| compound | symmetry | case | measured | functional | computed E_g [eV] |
|---|---|---|---|---|---|
| Ru2Co3 | - | (001) slab, approx. thickness: 13 Å, orientation: {110} (parent cubic basis) | - | DFT-HSE06 | 0.0 |
| HfNiGe | Pnma | (010) surface, 7.7 Å film | - | DFT-r2SCAN | 0.0 |
| Ti3Ru(010) surface | Immm | thickness t = 13.3 Å | - | HSEsol | 0.0 |
| PtSnNb2S8 | Pm | sheet, 2 layers | - | rVV10 | 0.0 |
| Pr2O2S | P-3m1 | - | - | MVS | 0.0 |
| Ta2SnTe6 | C2/m | - | - | DFT-HSE06 | 0.0 |
| Hg2Zn3SeS2Te2 | Cm | - | - | DFT-HSE06 | 0.9 |
| Y3Pt2AuZn3 | - | (10-10) slab, thickness ≈ 13 Å | - | DFT-HSE06 | 0.0 |
| TaO2F | Imma | - | TaO2F (perovskite-type with empty A site, Pm-3m): band gap = 4.1 eV (powder, diffuse reflectance) | r2SCAN0 | 5.1 |
| HfNi8 | I4/mmm | - | - | HISS | 0.0 |
| LaCu2GaSn | P4/nmm | - | - | DFT-HSE06 | 0.0 |
| Ca2SF2 | - | (11-20) slab, about 10 Å thick, orientation given in the ordered crystal's axes, with lead in place of the outermost calcium | - | HSEsol | 3.1 |
| Mg4SiGe | P4/mmm | - | - | GW (G0W0 from HSE06) | 0.5 |
| In8Al2As8BiSb | Pm | - | - | DFT-HSE06 | 0.2 |
| SnSe5 | C2/m | sheet, 1 layer | - | rVV10 | 0.6 |
| Pt2Sn3 | R-3c | (10-11) surface, 5.6 Å film | - | DFT-r2SCAN | 0.0 |
| Ag5Cu4(110) surface | I4/mmm | thickness t = 8.0 Å | - | DFT-r2SCAN | 0.0 |
| YIrZn | Cmcm | - | - | DFT (LDA) | 0.0 |
| Y3PtGa3Sn2 | P-62m | - | - | DFT-HSE06 | 0.0 |
| WP2(100) surface | Cmc21 | thickness t = 4.7 Å | bulk WP2 (Cmc21): band gap = 0 eV (a metal, no gap) | HISS | 0.0 |
| YAl(001) surface | Cmcm | thickness t = 11.0 Å | - | HSE12+SOC | 0.0 |
| LaY4(10-11) surface | R-3m | thickness t = 9.2 Å | - | r2SCAN+SOC | 0.0 |
| Nb3W2Mo2 | Fmmm | - | - | HISS | 0.0 |
| Ti3FeN | Cmcm | - | - | DFT-HSE06 | 0.0 |